DFT results

PBE predicts that the tantalum nickel boride TaNiB [P-62m] has a bulk modulus of 269 GPa.
r²SCAN gives the scandium iridium boride ScIr3B4 [P6_3/m] a bulk modulus of 275 GPa.
r²SCAN gives EuBeSi [I41md] a bulk modulus of 68 GPa.
r2SCAN+rVV10 gives the lithium zinc iodide LiZnI3 [C222_1] a bulk modulus of 14 GPa.
r²SCAN predicts that the rubidium iron nickel arsenide RbFe2Ni3As2 [R-3m] has a bulk modulus of 74 GPa.
r²SCAN predicts that the Lu-Ni-Be compound LuNi2Be2 [I4/mmm] (nonmagnetic calculation) has a bulk modulus of 124 GPa.
r2SCAN+rVV10 gives Cs3AuPb4 [P-4m2] a bulk modulus of 15 GPa.
r²SCAN predicts that the barium mercury oxide BaHgO2 [P-6m2] has a bulk modulus of 52 GPa.
r²SCAN predicts that GdB2C [Pmma] has a bulk modulus of 155 GPa.
r²SCAN predicts that the vanadium osmium silicide VOsSi [Pnma] (nonmagnetic calculation) has a bulk modulus of 247 GPa.
r²SCAN gives the Lu-Ni-In compound LuNiIn [P-62m] a bulk modulus of 100 GPa.
r²SCAN predicts that the Mg-Ni-Ga-Bi compound MgNi2Ga2Bi [P-3m1] has a bulk modulus of 46 GPa.
r²SCAN gives spinel magnesium scandium selenide [Fd-3m] a bulk modulus of 63 GPa.
r²SCAN gives the lutetium bismuth oxide Lu2BiO2 [I4/mmm] a bulk modulus of 81 GPa.
r²SCAN predicts that the Y-Hf-Ta-Ga compound YHf4TaGa4 [P4/m] has a bulk modulus of 119 GPa.
r²SCAN gives VFeP [Pnma] a bulk modulus of 227 GPa.
r2SCAN+rVV10 predicts that the rubidium tungsten molybdenum sulfide RbWMo2S3 [P2_1/m] has a bulk modulus of 43 GPa.
r2SCAN+rVV10 predicts that NpGeTe [I4/mmm] has a bulk modulus of 68 GPa.
r²SCAN gives the chromium nickel boride CrNiB [Pnma] a bulk modulus of 209 GPa.
r²SCAN predicts that the cerium zinc silicide CeZnSi [P6_3/mmc] has a bulk modulus of 74 GPa.
PBE predicts that the nickel beryllium boride NiBeB [F-43m] has a bulk modulus of 188 GPa.
PBE gives the nickel beryllium silicide Ni6BeSi2 [P-62m] a bulk modulus of 198 GPa.
Experimentally, Ni (fcc, Fm-3m) has a bulk modulus of 180 GPa (approximate value). r²SCAN gives nickel (Ni) [Fm-3m] (nonmagnetic calculation) a bulk modulus of 232 GPa.
r²SCAN predicts that the sodium silver zinc telluride Na2Ag2ZnTe3 [P6_3mc] has a bulk modulus of 37 GPa.
r²SCAN gives W2IrB2 [Immm] a bulk modulus of 355 GPa.
r2SCAN+rVV10 predicts that rhenium(VII) oxide (Re2O7) [C2/m] has a bulk modulus of 35 GPa.
When NaTaF6 (Fm-3m) is measured, the bulk modulus is 14.47 GPa (high-pressure powder diffraction). r²SCAN gives sodium hexafluorotantalate (NaTaF6) [Fm-3m] a bulk modulus of 26 GPa.
Measurements on TlBiS2 (R-3m) find a bulk modulus of 37.65 GPa (powder, equation of state under pressure). r2SCAN+rVV10 gives thallium bismuth sulfide (TlBiS2) [R-3m] a bulk modulus of 49 GPa.
r²SCAN predicts that the zirconium titanium germanide ZrTiGe [P4/nmm] has a bulk modulus of 131 GPa.
r²SCAN predicts that the Lu-Au compound LuAu3 [Pmmn] has a bulk modulus of 124 GPa.
r2SCAN+rVV10 gives actinium chloride (AcCl3) [P6_3/m] a bulk modulus of 32 GPa.
r²SCAN gives LiLuBeAs2 [P3m1] a bulk modulus of 75 GPa.